Computed values

| Crystal | Space group | System | Method | Theoretical Eg [eV] | observed |
|---|---|---|---|---|---|
| P4 Ru1 | C2221, orthorhombic | in the unit cell of FeP4 | BLYP | 0.76 | unstrained P4 Ru1 (r, CdP4 type, P21/c): band gap = 0.38 eV (powder, 300 to 500 K, thermal gap, twice the resistivity activation energy, resistivity vs temperature) |
| Al1 Cl6 Ir1 | C2/m, monoclinic | in the unit cell of CoAlCl6 | hybrid DFT (HSE06) | 3.58 | - |
| Al1 Ga6 P1 Sb6 | Imm2, orthorhombic | -1% (001) biaxial strain | B3LYP+SOC | 0.99 | - |
| As4 Hf1 Pd4 Zr2 | Pm, monoclinic | uniaxial strain ε = +2.25% along [001] | TPSS | 0.00 | - |
| F8 Na3 Ta1 | C2/c, monoclinic | -1% (100) biaxial strain | DFT-PBEsol | 5.00 | - |
| O6 S1 Sb2 | Ccce, orthorhombic | - | SCAN | 2.02 | - |
| Au1 Cl3 | P21/c, monoclinic | +1% (001) biaxial strain | HSE06+D3 | 2.60 | - |
| As1 La4 Te3 | Cmmm, orthorhombic | - | hybrid DFT (HSE06) | 0.00 | - |
| ordered AgAl0.5Ga0.5S0.5Te1.5 | P1, triclinic | - | SOGGA11-X | 3.43 | - |
| Ir1 O6 Rb1 Sb1 | P312, trigonal | - | hybrid DFT (HSE06) | 1.26 | - |
| ordered Si0.125Ge0.875 | P-4m2, tetragonal | under uniaxial strain of +3% in the [001] direction, other dimensions fixed | M06 | 0.91 | - |
| Al1 Fe2 Sc2 | Immm, orthorhombic | - | hybrid DFT (HSE06) | 0.00 | - |
| Ba2 O8 Si3 | P21, monoclinic | - | GW (G0W0@PBEsol) | 6.73 | - |
| B1 Ni2 Rh4 Ti2 | I4/mmm, tetragonal | under uniaxial strain of +2% in the [110] direction, other dimensions fixed | hybrid DFT (HSE06) | 0.00 | - |
| MgZn6Te7 | R3m | - | B1WC | 2.12 | - |
| Co2 Mo3 Pt3 | Pmm2, orthorhombic | [001]–[100] shear strain: +1.5% | BLYP | 0.00 | - |
| Mg3 Nb6 O11 | P-3m1, trigonal | - | LC-ωPBE | 6.44 | - |
| monoclinic ZnWO4 | - | uniaxial strain ε = -1% along [001] | HSEsol | 4.37 | - |
| thortveitite-type Mg2As2O7 | C2/m | +2% uniaxial strain along [010], other dimensions held | hybrid DFT (HSE06) | 5.27 | - |
| Br1 I1 Sn1 | Pnma, orthorhombic | - | DD-PBE0 | 3.17 | - |
| α2-Ti3Al | - | - | HISS | 0.00 | band gap = 0 eV (metallic, no gap) |
| Na2 Sb1 Te4 Y1 | P2/m, monoclinic | - | hybrid DFT (HSE06) | 1.41 | - |
| Mg1 Se2 Te4 Zn5 | P3m1, trigonal | uniaxial strain ε = +1.5% along [1-100] | WC | 0.78 | - |
| As1 Ga1 In5 Sb5 | P3m1, trigonal | +1.5% (0001) biaxial strain | HSE12 | 0.24 | - |
| 3R-MoSe2 | - | uniaxial strain ε = -2% along [0001] | HSE12 | 1.53 | MoSe2 (R3m): optical gap = 1.54 eV (nanostructure, 1 layer, photoluminescence) |
| Ca4O3 | R-3m | at 4 GPa | DFT (LDA) | 0.00 | - |
| ZnO2 | Pa-3 | - | hybrid DFT (HSE06) | 4.40 | ZnO2 (Pa-3): band gap = 4.6 eV (nanostructure, optical absorption) |
| Ni1 Ti2 Zn5 | I4/mmm, tetragonal | +0.5% (110) biaxial strain | hybrid DFT (HSE06) | 0.00 | - |
| Ni1 Pt5 | P4/mmm, tetragonal | FM ordering | DFT (LDA) | 0.00 | - |
| C4H10 | P21/c, monoclinic | -3.6% (001) biaxial strain, out-of-plane dimension fixed | HSE06+D3 | 8.60 | - |
| Mo1 S2 Se2 Sn1 | Pm, monoclinic | - | r²SCAN+rVV10 | 0.00 | - |
| Ni1 Pd1 Si4 Ti2 | Pm, monoclinic | under uniaxial strain of -3.6% in the [010] direction, other dimensions fixed | DFT (r2SCAN) | 0.00 | - |